At the PET-MAD-S 1.6 (machine-learned potential) level, Bi3Pd4In [Imm2, #44] shows a shear modulus (Hill average) of 19.86 GPa, a Young's modulus (Hill average) of 55.48 GPa, a highest zone-centre vibration of the computed cell of 177.1 cm⁻¹, a Poisson's ratio (Hill average) of 0.397, a longitudinal speed of sound in a polycrystal of 3.247 km/s and a transverse speed of sound in a polycrystal of 1.344 km/s.
At the HSE06+D3(BJ) level, Cl substituting for S (Cl(S)) (site 2 of 2) in TaHf2S4Se2 [P-3m1, #164] (1-in-16 replacement) (remark: doubtful: it includes the strain energy of another functional's geometry) shows a substitution energy of 0.3 eV.
At the HSE03 level, AlGa7P4As4 [R3m, #160] shows a calculated widest gap near the Fermi level of 1.828 eV and a calculated gap between filled and empty levels of 1.828 eV.
According to MS0, a neutral Al-site vacancy (V(Al)) (site 1 of 2) in Al2Ga3In3P8 [Pmm2, #25] (64 atoms per supercell, pure elements as reference) (remark: doubtful: it includes the strain energy of another functional's geometry) has a formation energy of 5.8 eV.
At the HISS level, Ag2In3 [C2/m] shows a calculated band gap of 0.0 eV.
According to PBEsol+DMFT, Cu substituting for Cd (site 2 of 6) in Cd8S7Se [Pmm2] (1 in 16) has a largest lasting moment of a d shell in the paramagnet of 0.007 μB and a largest instantaneous moment of a d shell of 0.191 μB.
At the DFT-PBEsol level, a neutral Mo-on-Ta antisite (Mo(Ta)) (site 2 of 2) in MoTa2ZrS8 [Pmm2, #25] (24-atom supercell) shows a density of states within about 0.4 eV of the Fermi level of 0.410 states/eV per atom, a net spin moment of the cell of 0.000 μB and a largest spin moment on one atom of 0.000 μB.
According to SevenNet-0 (machine-learned potential), NiSc5 [P-1, #2] has a volume of 22 Å³ per atom.
At the DD-RSH-CAM level, wurtzite-derived Mg2PN3 shows a calculated widest gap near the Fermi level of 5.972 eV and a calculated gap between filled and empty levels of 5.972 eV. As measured, Mg2PN3 (Cmc21) has a band gap of 5.3 eV (powder, N K-edge X-ray emission and absorption spectroscopy).
At the DFT-r2SCAN level, a neutral Si vacancy (next to 4 Si, 4 Ta and 4 Ti) in TaTi2Si3 [P2/m] (36-atom cell) shows a density of states within about 0.4 eV of the Fermi level of 0.561 states/eV per atom.
At the DFT-HSE06 level, a neutral Cl interstitial in KLiMnCl6 [P312] (27-atom cell) (remark: doubtful) shows a calculated widest gap near the Fermi level of 1.152 eV.
At the SOGGA level, a 2D sheet of ZnPbSeTe [P3m1, #156] (thickness of 3 layers) (remark: doubtful) shows an ionization potential of 5.0 eV.